crystal; space group; system; experiment; theory; result
NaLiSrBr4; Cm, no. 8; at 3 GPa; -; PBEsol; minimum optical phonon frequency ω_min at the Γ point (imaginary modes negative) 41.48 1/cm
AgIrS2; R-3m; -; -; PET-OMat-S (machine-learned potential); "elastic stiffness constant C44 6.38 GPa; Poisson's ratio (Hill) 0.391"
ε-Ag3Sn; Pmmn; -0.75% uniaxial strain along [010]; unstrained Ag3Sn (Pmmn): volume 18.49 Å³/atom (diffraction); PET-MAD-S 1.6 (machine-learned potential); volume per atom 18.8 A^3/atom
Pt2CdGa; P4/mmm, no. 123; -; -; HISS+SOC; volume per atom 15.7 A^3/atom